With TPSSh, we obtain for Cs_Rb in RbICl (P-1, No. 2) (1 in 10) a calculated widest gap near the Fermi level of 2.836 eV and a calculated gap between filled and empty levels of 2.836 eV.
Calculations on Au_Se (site 2 of 2) in selenium(IV) oxide (Pmc21, No. 26) (1 in 8) with GW (G₀W₀@r2SCAN) yield a calculated widest gap near the Fermi level of 2.246 eV and a calculated gap between filled and empty levels of 2.246 eV.
Calculations on LiH3N3C3O3Cl (R3m) with HSE yield a calculated widest gap near the Fermi level of 6.406 eV and a calculated gap between filled and empty levels of 6.406 eV.
With RS-DDH, we obtain for InGa2P2Sb (Cm, No. 8) a calculated widest gap near the Fermi level of 1.018 eV and a calculated gap between filled and empty levels of 1.018 eV.
Calculations on Pb_Ga in Sr3Ga3Ge2TaO14 (P321, No. 150) (1 in 6) with r²SCAN yield a calculated widest gap near the Fermi level of 1.860 eV and a calculated gap between filled and empty levels of 0.391 eV.
Calculations on delafossite copper(I) gallium oxide (R-3m, No. 166) with DD-RSH-CAM yield a calculated widest gap near the Fermi level of 3.074 eV and a calculated gap between filled and empty levels of 3.074 eV. When it is measured, the band gap is 2.55 eV (powder, optical absorption).
With BEEF-vdW, we obtain for Pb_Sb (next to 6 Se) in ScSbSe2Te (P1, No. 1) (1 in 6) a calculated widest gap near the Fermi level of 0.333 eV and a calculated gap between filled and empty levels of 0.000 eV.
With HSE, we obtain for MgAg2SnS4 (P-42m, No. 111) a calculated widest gap near the Fermi level of 1.660 eV and a calculated gap between filled and empty levels of 1.660 eV.
With HSE, we obtain for Sn substituting for V in VSe (Cmcm) (1 in 16) a calculated widest gap near the Fermi level of 1.724 eV, a calculated gap between filled and empty levels of 1.724 eV, a net spin moment of the cell of 3 μB and a largest spin moment on one atom of 2.653 μB.
With r²SCAN, we obtain for Cd_Zn in ordered Mg0.5Zn0.5S (Pmn21, No. 31) (1 in 16) a calculated widest gap near the Fermi level of 3.258 eV and a calculated gap between filled and empty levels of 3.258 eV.
Calculations on Se substituting for W (site 2 of 2) in monoclinic WO3 (P21/c) (1 in 8) with evGW0@r2SCAN (remark: doubtful: the k-mesh, or the interpolation on it, may be too coarse) yield a calculated widest gap near the Fermi level of 2.421 eV and a calculated gap between filled and empty levels of 2.421 eV. As measured, undoped WO3 (monoclinic, P21/c) has a band gap of 2.8 eV.
Calculations on a neutral N vacancy (site 1 of 2) in ScInAlN3 (C2/c) (36-atom cell) with r2SCAN+D3(BJ) yield a calculated widest gap near the Fermi level of 1.651 eV and a calculated gap between filled and empty levels of 0.000 eV.
With HSE, we obtain for Ge substituting for Al in InAlO3 (R3c) (1 in 8) a calculated widest gap near the Fermi level of 3.706 eV and a calculated gap between filled and empty levels of 0.000 eV.
Calculations on Zn2V3O8 (C2/m, No. 12) with HSE yield a calculated widest gap near the Fermi level of 1.764 eV, a calculated gap between filled and empty levels of 1.764 eV and a largest spin moment on one atom of 0.858 μB.
With HSE12+SOC, we obtain for an ultrathin sheet of molybdenum(IV) telluride a calculated widest gap near the Fermi level of 1.576 eV and a calculated gap between filled and empty levels of 1.576 eV.
Calculations on La_Ba⁰ in Ba2LaRuO6 (P-1, No. 2) (30-atom cell) with DFT-LDA (remark: not the ground state) yield a calculated widest gap near the Fermi level of 1.494 eV and a calculated gap between filled and empty levels of 0.000 eV.